Computed values

Compound, Space group, measured, Functional, Shear modulus G [GPa], E-modulus [GPa]
SrNi2Si, P63/mmc, -, r2SCAN+rVV10, 40, 103
YGa3, P63/mmc, -, r2SCAN, 47, 117
LaTa4O12, Im-3m, -, r2SCAN, 117, 297
GaVO3, R-3, -, r2SCAN+U, 89, 237
emplectite BiCuS2, -, -, r2SCAN, 26, 67
Hg4ZnSe5, R3m, -, r2SCAN+rVV10, 14, 39
Fe7Ni5, P4/mmm, -, r2SCAN, 37, 105
UNi8, I4/mmm, -, r2SCAN, 64, 175
Ba5V3O13, P63/m, -, r2SCAN, 26, 70
Ag3Sb, Pmmn, -, r2SCAN, 19, 54
TaMn3, Fm-3m, -, r2SCAN, 66, 165
Zr6PtBi2, P-62m, -, r2SCAN, 59, 151
InB3O6, Pca2_1, -, r2SCAN, 108, 259
BaGa, R-3m, -, r2SCAN+rVV10, 10, 25
NiAs-type BaO, P63/mmc, "BaO (rock salt, Fm-3m): shear modulus 35.37 GPa (298 K, adiabatic, Hill average of single-crystal constants, ultrasonic pulse)", r2SCAN, 30, 79
CdGaAsS, R3m, -, r2SCAN, 31, 80
RbPt4Sn12, Im-3, -, r2SCAN, 13, 37
Ti4PbC3, P6_3/mmc, -, r2SCAN, 122, 296
Cu2MnAl Heusler alloy, -, "shear modulus 50.9 GPa (300 K, Hill average of the elastic constants measured by Michelutti et al.), Young's modulus 132.2 GPa (300 K, Hill average of the elastic constants measured by Michelutti et al.)", r2SCAN, 54, 143
Ag2ZrF7, C2/c, -, r2SCAN+rVV10, 21, 57
Ba2CuGeSi2, Pmm2, -, r2SCAN+rVV10, 39, 95
SrPt2As2, P2_1/c, -, r2SCAN, 32, 87
TiGe4O10, P-1, -, r2SCAN, 141, 355
Co8Pt3, C2/m, -, r2SCAN, 86, 227
Mg3CdTe4, P-4m2, -, r2SCAN+rVV10, 13, 36
Sn2TeSe, Pm, -, r2SCAN+rVV10, 19, 49
ilmenite-type ZnTiO3, -, -, r2SCAN+U+rVV10, 65, 177
SrPrCuGaO5, Cc, -, r2SCAN, 57, 147
KCu(CO3)F, Pmc2_1, -, r2SCAN, 24, 63
Na2Ge(OH)6, R-3, -, r2SCAN+rVV10, 25, 62
Ni4GaGe3, Pmc2_1, -, r2SCAN, 70, 181
V5ZnGa4, P4/mmm, -, r2SCAN, 55, 143